Calculations on hexagonal CaCuBi in P63mc, hexagonal with GGA-PBEsol yield a v_t (polycrystal) of 2.147 km/s and a Θ_D (elastic) of 249.3 K.
With GFN1-xTB (tight binding), we obtain for tetragonal B4P3As in I-42m, tetragonal a v_t (polycrystal) of 6.094 km/s and a Θ_D (elastic) of 866.4 K.
With HSE, we obtain for orthorhombic RhPd3 in Cmmm, orthorhombic a v_t (polycrystal) of 2.423 km/s and a Θ_D (elastic) of 332.3 K.
Calculations on tetragonal Fe2Ni9Pb in P4/mmm, tetragonal with GGA-PBEsol yield a v_t (polycrystal) of 2.879 km/s and a Θ_D (elastic) of 425.1 K.
Calculations on monoclinic CuBiO2 in P21/m, monoclinic with rev-vdW-DF2 yield a v_t (polycrystal) of 1.646 km/s and a Θ_D (elastic) of 216.2 K.
With r²SCAN, we obtain for tetragonal Y2CoPt3Si4 in P-4m2, tetragonal a v_t (polycrystal) of 2.621 km/s and a Θ_D (elastic) of 342.4 K.
With PBEsol+D3, we obtain for rhombohedral ordered NaBr0.5I0.5 in R-3m, rhombohedral a v_t (polycrystal) of 1.790 km/s and a Θ_D (elastic) of 194.5 K.
With GGA-PBEsol, we obtain for LaFe2Si in P63/mmc a v_t (polycrystal) of 2.687 km/s and a Θ_D (elastic) of 343.1 K.
With PET-MAD-S 1.6 (machine-learned potential), we obtain for orthorhombic BeHgGe2P4 in Aem2, orthorhombic a v_t (polycrystal) of 2.988 km/s and a Θ_D (elastic) of 364.5 K.
Calculations on orthorhombic CaZn2O3 in Immm, orthorhombic (on the lattice of SrZn2O3) with HSEsol yield a v_t (polycrystal) of 2.905 km/s and a Θ_D (elastic) of 423.9 K.
Calculations on hexagonal Zr3NbGa2C2 in P-6m2, hexagonal with MACE-MPA-0 (machine-learned potential) yield a v_t (polycrystal) of 3.329 km/s and a Θ_D (elastic) of 433.0 K.
With GGA-PBEsol, we obtain for triclinic MgGa2S2Se2 in P1, triclinic a v_t (polycrystal) of 2.267 km/s and a Θ_D (elastic) of 262.8 K.
With DFT-LDA, we obtain for tetragonal Fe2PdAlC in P4/mmm, tetragonal (remark: doubtful) a v_t (polycrystal) of 3.165 km/s and a Θ_D (elastic) of 475.6 K.
Calculations on orthorhombic Ca3PbSe4 in Imma, orthorhombic with PET-OMat-S (machine-learned potential) yield a v_t (polycrystal) of 2.470 km/s and a Θ_D (elastic) of 270.2 K.
With GGA-PBEsol, we obtain for Fe4Ir2GaSi in P-4m2 a v_t (polycrystal) of 2.633 km/s and a Θ_D (elastic) of 382.7 K.
Calculations on monoclinic Li2YScS4 in P2/m, monoclinic with GGA-PBEsol yield a v_t (polycrystal) of 3.446 km/s and a Θ_D (elastic) of 429.8 K.
Calculations on LiAgIn2Se4 in Ama2 with SevenNet-0 (machine-learned potential) yield a v_t (polycrystal) of 1.404 km/s and a Θ_D (elastic) of 154.7 K.
Calculations on tetragonal MnFe8Co3Pd4 in P4mm, tetragonal with r²SCAN yield a v_t (polycrystal) of 2.998 km/s and a Θ_D (elastic) of 426.2 K.
Calculations on monoclinic Ba6Au3Sb2As in C2/m, monoclinic (C2/m order) with GGA-PBEsol yield a v_t (polycrystal) of 1.630 km/s and a Θ_D (elastic) of 170.0 K.
With PET-OMat-S (machine-learned potential), we obtain for triclinic Sn4SbAs2 in P1, triclinic (remark: doubtful: it relaxed to a cell whose proportions differ from the given one's by over 8%) a v_t (polycrystal) of 1.364 km/s and a Θ_D (elastic) of 144.3 K.
With GGA-PBEsol, we obtain for tetragonal Mn4PtPd2Ni3 in P4mm, tetragonal a v_t (polycrystal) of 2.223 km/s and a Θ_D (elastic) of 317.8 K.
Calculations on monoclinic KAuCdTe2 in P2/c, monoclinic with r²SCAN yield a v_t (polycrystal) of 0.958 km/s and a Θ_D (elastic) of 98.19 K.
Calculations on tetragonal SrCaB4C4 in P4/nbm, tetragonal with PET-OMAD-S (machine-learned potential) yield a v_t (polycrystal) of 5.337 km/s and a Θ_D (elastic) of 791.2 K.
With PET-MAD-S 1.6 (machine-learned potential), we obtain for orthorhombic CaCu2SiSe3Te in Ama2, orthorhombic a v_t (polycrystal) of 1.850 km/s and a Θ_D (elastic) of 213.9 K.
With rev-vdW-DF2, we obtain for face-centered cubic zirconium a v_t (polycrystal) of 2.104 km/s and a Θ_D (elastic) of 248.3 K. Experimentally, Zr (P63/mmc) has a Debye temperature of 290 K (calorimetric, limit T to 0 K). Experimentally, Zr (hexagonal, P63/mmc) has a transverse speed of sound of 2250 m/s (298 K).
With HSE, we obtain for RuAl2 in Cmcm a v_t (polycrystal) of 3.969 km/s and a Θ_D (elastic) of 550.3 K. Experiment gives RuAl2 (orthorhombic TiSi2 type, Fddd) a Debye temperature of 520 K (ceramic, from elastic constants, ultrasonic pulse echo).
Calculations on hexagonal radium oxide in P63/mmc, hexagonal with GAM yield a v_t (polycrystal) of 1.610 km/s and a Θ_D (elastic) of 186.1 K.
With SevenNet-0 (machine-learned potential), we obtain for monoclinic AgGaSO in Pc, monoclinic (P1 order with 50% unlike pairs) a v_t (polycrystal) of 1.855 km/s and a Θ_D (elastic) of 238.4 K.
Calculations on HfGe in Immm with r²SCAN yield a v_t (polycrystal) of 2.342 km/s and a Θ_D (elastic) of 291.9 K.
Calculations on orthorhombic Ca2MgTe3 in Immm, orthorhombic with r²SCAN yield a v_t (polycrystal) of 2.460 km/s and a Θ_D (elastic) of 259.9 K.
Calculations on VRuCoPd in Pmmm with HSE yield a v_t (polycrystal) of 3.834 km/s and a Θ_D (elastic) of 546.0 K.
Calculations on orthorhombic MgPd4Zn2Ga in Cmmm, orthorhombic with PET-OMat-S (machine-learned potential) yield a v_t (polycrystal) of 2.137 km/s and a Θ_D (elastic) of 290.6 K.